Calculated properties

crystal & space group & observed & theory & remark & result \\
\hline
LaSi$_{2}$ & P6/mmm, #191 & LaSi2 (I41/amd): formation enthalpy -44.4 kcal/mol (298 K) & r2SCAN & - & formation energy from the elements -0.67 eV per atom \\
HfTi2S6 & C2/m & - & r2SCAN & without LO-TO splitting & highest optical phonon frequency at Γ 376 cm⁻¹ \\
diaspore (AlO(OH)) & Pnma, #62 & - & r2SCAN & - & pressure derivative of the average refractive index (dn/dP) 0.44 10⁻³ per GPa; largest stress-optical coefficient 2.05 per TPa; maximum M$_{2}$ (longitudinal acoustic mode) 0.16 10⁻¹⁵ s³/kg; largest Brillouin scattering figure of merit n⁷p²/ρv 20.9 10⁻⁹ m² s/kg \\
SnClF & P4/nmm, #129 & SnClF (Pnma): volume 22.59 Å³/atom (diffraction) & r2SCAN+rVV10 & - & mean atomic volume 19.3 A^3/atom \\